DFT results

delta′-Ti2N [I41/amd], Nb substituting for Ti, 12.5% Nb
functional: GGA-PBEsol
density of electronic states g(E) within roughly 0.4 eV on either side of the Fermi level: 0.509 states/eV per atom

SrCo2Ga5 [Immm], (100) surface, 7.9 Å film
functional: HSE06
electron work function: 4.15 eV

Ba4N2F [R-3m], C_{N}, 1 of 8 replaced
functional: SevenNet-0 (machine-learned potential)
substitution energy: 3.11 eV

GdMn2Si2 [I4/mmm], (100) surface, film thickness 7.7 Å
functional: HSE06
total magnetic moment per atom: 2.94 μB per atom

Ra2ScPtO6 [Fm-3m], Ni substituting for Pt, 1 in 4
functional: HSE06
remark: doubtful: it includes the strain energy of another functional's geometry
substitution energy: 0.16 eV

IrRhZn4Si2 [P-6m2], (11-20) surface, film thickness 8.1 Å
functional: PET-MAD-S 1.6 (machine-learned potential)
remark: doubtful: the cells may differ in a second way, such as a distortion that only some of them made, so their differences needn't come from the stated change
surface formation energy: 1.48 J m⁻²

Cd2HgZn3S6 [Pm]
functional: GGA-PBEsol
incompressibility: 68 GPa

Hf2Co12Si7 [P-6], V_{Co}× (11-fold site), cell size N_atoms = 42
functional: r²SCAN
remark: doubtful: the moment doesn't fit the electron count, so bands are partly filled on this k-mesh
total spin moment per cell: 9.956 μ_B
largest on-site spin moment: 1.356 μ_B

La5Pd2Ga [Fmmm], V_{Ga}×, 32 atoms per supercell, pure elements as reference
functional: GGA-PBEsol
E_f: 2.17 eV

Ba8Bi5Te [I-4], neutral C interstitial, 28-atom cell
functional: SG4
remark: doubtful: the average over energy may be far from the value at the Fermi level itself, and can even change the other way
density of electronic states g(E) within roughly 0.4 eV on either side of the Fermi level: 0.393 states/eV per atom

ordered W0.5Mo0.5CuAl4 [P312], B_{i}×, 36 atoms per supercell, pure elements as reference
functional: HSE06
remark: doubtful: it includes the strain energy of another functional's geometry
E_f: 0.36 eV

CaAu3Zn3, film, in (0001) orientation,, thickness t ≈ 10 Å (ordered-cell indices)
functional: HSE03
calculated electronic band gap: 0.00 eV

SrLaCu2As2 [P-3m1], Ta_{Sr}, 1 of 4 replaced
functional: r²SCAN+SOC
remark: doubtful: it includes the strain energy of another functional's geometry
substitution energy: 4.94 eV

CsSnSb [P3m1], Se_{Sb}, 1 of 9 replaced
functional: r²SCAN
remark: doubtful
substitution energy: -0.16 eV

La3Cu3Bi4 [I-43d], Sb_{Bi}, 1 of 16 replaced
functional: r²SCAN
cell length a: 10.07 Å
⟨d_NN⟩ (dopant site, 3-fold coordination): 2.724 Å
per-atom volume change ΔV/V_0: -0.331 %

ZrHgS2 [R-3m], (11-20) surface, film thickness 5.4 Å
functional: SG4
ionization energy: 5.00 eV

Sc2FePt [P4/mmm], (110) surface, 11.2 Å film
functional: mBEEF
remark: doubtful: it includes the strain energy of another functional's geometry
surface formation energy: 1.65 J m⁻²

TbB2 [P6/mmm]
functional: GGA-PBEsol
mean atomic volume: 11.4 Å^3/atom
lab value: volume 12.20 Å³/atom (diffraction)

GaB2P3 [Cm], Sn_{P} (site 2 of 6), 1 of 12 replaced
functional: r²SCAN
substitution energy: 2.46 eV

YPd5Sn [P4/mmm]
functional: r²SCAN
density of electronic states g(E) within roughly 0.4 eV on either side of the Fermi level: 0.195 states/eV per atom

MgAlFe2Ni4C2 [I4/mmm]
functional: HSE06
remark: doubtful: a missing or small moment may come from starting with too little spin, or none
formation enthalpy: 0.09 eV/atom

VRuNiGa [I-4m2], (100) surface, film thickness 7.6 Å
functional: r²SCAN
nearest-neighbor distance averaged over all atoms: 2.427 Å
height difference between the highest and lowest nuclei in the film: 6.206 Å
shortest interatomic distance: 2.316 Å

GaAl2BP4 [P3m1], (11-20) surface, film thickness 7.4 Å
functional: GGA-PBEsol
E_vac − E_CBM: 4.04 eV

Ga2Al6N5P3 [Cm]
functional: HSE06
density of electronic states g(E) within roughly 0.4 eV on either side of the Fermi level: 0.039 states/eV per atom

MoIr3Al2 [P4/mmm], (110) surface, film thickness 8.1 Å
functional: LDA
density of electronic states g(E) within roughly 0.2 eV on either side of the Fermi level: 0.713 states/eV per atom

Ti3Ir [Fm-3m]
functional: rMS-RPBEl
remark: doubtful: it includes the strain energy of another functional's geometry
formation enthalpy: -0.51 eV/atom

K2LiAgSe2 [P-4m2]
functional: PET-MAD-S 1.6 (machine-learned potential)
incompressibility: 27 GPa

Sc3RhIn3Sn2 [P-62m]
functional: rev-vdW-DF2
calculated electronic band gap: 0.00 eV

ordered In0.5Ga0.5Se0.5Te0.5 [P6_3mc], freestanding sheet, 1-layer
functional: r²SCAN+rVV10
remark: doubtful
E_vac − E_CBM: 3.98 eV

CuAl3 [I4/mmm], Ga_{Al} (site 1 of 2), 1 of 24 replaced
functional: r²SCAN
substitution energy: 0.10 eV

AuAg4 [R-3m]
functional: PET-OMAD-S (machine-learned potential)
incompressibility: 123 GPa

NbMo3S4Se4 [P-6m2]
functional: HSE06+D3(BJ)
incompressibility: 70 GPa